First-principles data

formula  space group  method  result  observed
KNa2PO4  No. 121  r²SCAN+rVV10  formation enthalpy -2.4 eV per atom  -
CaSn2F6  Pnnm  r²SCAN  volume 19 Å³/atom  CaSn2F6 (P-1): volume = 16.73 Å³/atom (diffraction)
Li2HgBr4  No. 31  r²SCAN+rVV10  largest squared coupling factor of the longitudinal thickness mode 6.3 %; maximum longitudinal piezoelectric strain coefficient 20.1 pC/N; maximum longitudinal piezoelectric constant e_33 0.34 C/m2; largest transverse piezoelectric stress coefficient e31,f of a film clamped in plane 0.38 C/m2; largest g_33 over all crystal orientations 278.1 mV m/N; highest thin-film figure of merit for energy harvesting (e31,f²/ε) 2.3 GPa  -
Ir4SnB2  No. 140  r²SCAN  calculated bandgap energy 0.0 eV  -